With vdW-DF-cx, we obtain for TiNbN₂ (No. 123) (+1.6% (001) biaxial strain) (remark: doubtful) an energy relative to the unstrained cell of 10.98 meV/atom.

With r²SCAN, we obtain for UPd2Al3 (P6/mmm) (remark: not the ground state) a formation energy of -0.66 eV/atom.

With HSEsol, we obtain for Pb₃As₂O₈ (No. 12) (keeping the Pb₃P₂O₈ lattice) a theoretical band gap of 4.35 eV.

Calculations on CeIrCoSi₂ (No. 5) with PBEsol yield a spin polarisation near the Fermi level of 12.20 % and a largest spin moment on one atom of 0.357 μB.

Calculations on C₄Cl₄S₃ (No. 2) with r2SCAN+rVV10 yield a theoretical smallest direct gap of 2.298 eV.

With r2SCAN+D3(BJ), we obtain for C10H18Br2N4S2Sn (P-1) (at 3 GPa) a volume of 9.6 Å³/atom. When C10H18Br2N4S2Sn (P-1) at ambient pressure is measured, the volume is 11.75 Å³/atom (293 K, diffraction).

With HSE06, we obtain for Nd₂CN₂O₂ (No. 164) a net magnetic moment of 0.86 μB/atom.

Calculations on AgCdAlTe₃ (No. 8) (+1.6% (001) biaxial strain) with HSE06 yield a volume of 32.8 Å³/atom.

Calculations on Pd₅Mg (No. 189) with MACE-MPA-0 (machine-learned potential) yield a volume of 15.8 Å³/atom.

Calculations on SiCl₃ (No. 148) (-1.6% (0001) biaxial strain) with optB88-vdW yield a theoretical smallest direct gap of 4.924 eV.

Calculations on SnTe (stannous telluride) (No. 221) (under 8 GPa) with v2-sregTM yield a theoretical band gap of 0.00 eV. In experiments on SnTe (rock salt, Fm-3m) at ambient pressure, the band gap is 0.18 eV.

With r²SCAN, we obtain for BiSbSe₃ (No. 11) a formation energy of -0.32 eV/atom.